Tb<sub>4</sub>FeGa<sub>12</sub> in Im-3m by DFT (r2SCAN) => ε<sub>2</sub>^inter(0.5 eV) 102, ε<sub>2</sub>^inter(0.75 eV) 54, ε<sub>2</sub>^inter(1 eV) 50, ε<sub>2</sub>^inter(1.25 eV) 42, ε<sub>2</sub>^inter(1.5 eV) 35, ε<sub>2</sub>^inter(2 eV) 27
Cu<sub>2</sub>InSn in Pmm2 by DFT (r2SCAN) => Cu 3d partial density of states at the Fermi level per eV per Cu atom 0.10, In 5s partial density of states at the Fermi level per eV per In atom 0.12, In 5p partial density of states at the Fermi level per eV per In atom 0.30, Sn 5s partial density of states at the Fermi level per eV per Sn atom 0.095, Sn 5p partial density of states at the Fermi level per eV per Sn atom 0.65
K<sub>3</sub>BaCu<sub>7</sub>S<sub>6</sub> in C2/m by DFT (r2SCAN) => volume 21.3 Å^3/atom [expt.: volume 21.35 Å³/atom (100 K, diffraction)]
Li<sub>2</sub>MnGeSe<sub>4</sub> in Pc by DFT (r2SCAN) => shortest Ge–Se distance 2.36 angstrom, shortest Li–Se distance 2.52 angstrom, shortest Mn–Se distance 2.52 angstrom
Na<sub>5</sub>P<sub>3</sub>O<sub>10</sub>·6H<sub>2</sub>O in P-1 by r2SCAN+rVV10 => hydrogen 1s occupation number per atom 0.4, centroid of the occupied H 1s PDOS (E<sub>VBM</sub> = 0) -6.69 eV, phosphorus 3p occupation number per atom 1.1, centroid of the occupied P 3p PDOS (E<sub>VBM</sub> = 0) -5.07 eV, oxygen 2p occupation number per atom 5.1, centroid of the occupied O 2p PDOS (E<sub>VBM</sub> = 0) -2.96 eV
Sr<sub>2</sub>Ni<sub>4</sub>Ga<sub>3</sub>Ge in P-4m2 by DFT (r2SCAN) => ω<sub>p</sub> 4.14 eV, v<sub>F</sub>,rms 4.48 ×10⁵ m/s, bulk resistivity × electron mean free path 13.5 ×10⁻¹⁶ Ω m², smallest principal plasma frequency 2.80 eV, largest intraband plasma frequency 4.67 eV, product of bulk resistivity and mean free path (ρ<sub>0λ</sub>) along the optimal axis 10.6 ×10⁻¹⁶ Ω m²
NbFeB<sub>3</sub> in Cmcm by DFT (r2SCAN) => principal component of the electric field gradient at the niobium site 4.77 ×10²¹ V/m², η of the EFG at Nb 0.82, Nb quadrupolar coupling constant C<sub>Q</sub> (absolute value) 36.9 MHz, highest ν<sub>NQR</sub>(Nb) 5.80 MHz, principal component of the electric field gradient at the iron site -5.55 ×10²¹ V/m², η of the EFG at Fe 0.57
SrSn<sub>2</sub> in Fd-3m by DFT (r2SCAN) => lightness (L*) 87, CIE a* 2, CIE 1976 b* coordinate 18, metric chroma C*<sub>ab</sub> 18
RbAg(HF<sub>2</sub>)<sub>2</sub> in I222 by r2SCAN + SOC => valence-band spin splitting 30 meV, k-linear spin-splitting coefficient of the valence band 0.10 eV Å, spin-orbit-induced spin splitting in the conduction band 0.00 meV
SrCu<sub>2</sub>O<sub>4</sub> in I4<sub>1</sub>/a by DFT (r2SCAN) => m<sub>e</sub>* (∥ ab) 4.8 m0, c-axis electron effective mass 6.6 m0
Sc5Ir4Zn in P4/mmm by DFT (r2SCAN) => average Bader volume of Sc 9.9 Å^3, average Bader volume of Ir 24.4 Å^3, average Bader volume of Zn 21.9 Å^3
AgAuF<sub>5</sub> in P-1 by DFT (r2SCAN) => total magnetic moment per atom 0.00 μ_B/atom
CsBaAs<sub>3</sub> in C2/m by r2SCAN+rVV10 => mean atoms-in-molecules (AIM) charge on Cs 0.73 e, mean atoms-in-molecules (AIM) charge on Ba 1.32 e, mean atoms-in-molecules (AIM) charge on As -0.69 e
C23H32N4 in P1 by r2SCAN+rVV10 => ratio of bulk modulus to shear modulus 2.03, longitudinal speed of sound 3.80 km s⁻¹, transverse acoustic velocity 2.07 km s⁻¹, mean sound speed 2.31 km s⁻¹, Debye temperature 339 K, κ<sub>min</sub> 1.1 W/mK
CaAuInAl in Cmc21 by DFT (r2SCAN) => In quadrupolar coupling constant C<sub>Q</sub> (absolute value) 70.6 MHz, highest ν<sub>NQR</sub>(In) 11.4 MHz, principal component of the electric field gradient at the aluminum site 1.79 ×10²¹ V/m², η of the EFG at Al 0.31, Al quadrupolar coupling constant C<sub>Q</sub> (absolute value) 6.36 MHz, highest ν<sub>NQR</sub>(Al) 1.87 MHz
Ac4NiGa3O12 in I4/mmm by hybrid DFT (HSE06) => largest absolute integrated magnetization in any Ni atomic sphere 0.91 μ_B
Ba2OS in R-3m by r2SCAN+rVV10 => heat of formation -2.55 eV/atom
thortveitite-type Mg2As2O7 in C2/m by hybrid DFT (HSE06) => calculated E<sub>gap</sub> 5.52 eV
Na<sub>2</sub>Ce(CO<sub>3</sub>)(PO<sub>4</sub>) in P2<sub>1</sub>/m by r2SCAN+U shifted to the HSE06 gap => RI (long-wavelength limit) 1.55, ion-clamped dielectric constant 2.40, n(589 nm) 1.56, Δn(λ → ∞) 0.072, birefringence Δn at 589 nm 0.075, Abbe no. 72
MoNi<sub>2</sub>Ir in Pnma by DFT (r2SCAN) => molybdenum 4d occupation number per atom 5.3, centroid of the occupied Mo 4d PDOS (E<sub>F</sub> = 0) -3.53 eV, nickel 3d occupation number per atom 8.8, centroid of the occupied Ni 3d PDOS (E<sub>F</sub> = 0) -2.24 eV, iridium 5d occupation number per atom 7.9, centroid of the occupied Ir 5d PDOS (E<sub>F</sub> = 0) -3.76 eV
C<sub>11</sub>H<sub>12</sub>F<sub>2</sub>N<sub>4</sub>O<sub>3</sub> in P2<sub>1</sub> by r2SCAN+rVV10 => mean atoms-in-molecules (AIM) charge on C 0.67 e, mean atoms-in-molecules (AIM) charge on H 0.23 e, mean atoms-in-molecules (AIM) charge on O -1.17 e, mean atoms-in-molecules (AIM) charge on N -1.32 e, mean atoms-in-molecules (AIM) charge on F -0.68 e
Ca<sub>2</sub>MnCl<sub>6</sub> in Pnnm by r2SCAN+U+rVV10 shifted to the HSE06 gap => a-axis refractive index at 589 nm 1.72, index of refraction along b at a wavelength of 589 nm 1.74, refractive index at 589 nm for light polarized along c 1.74
Ba<sub>3</sub>MgNp<sub>2</sub>O<sub>9</sub> in C2 by r2SCAN+U => principal component of the electric field gradient at the magnesium site -0.092 ×10²¹ V/m², η of the EFG at Mg 0.50, Mg quadrupolar coupling constant C<sub>Q</sub> (absolute value) 0.442 MHz, highest ν<sub>NQR</sub>(Mg) 0.127 MHz
ScPd<sub>7</sub>As<sub>2</sub> in I4/mmm by DFT (r2SCAN) (remark: metallic, and in good metals electrons carry most of the heat) => ratio of bulk modulus to shear modulus 3.45, longitudinal speed of sound 4.72 km s⁻¹, transverse acoustic velocity 2.16 km s⁻¹, mean sound speed 2.44 km s⁻¹, Debye temperature 286 K, κ<sub>min</sub> 0.78 W/mK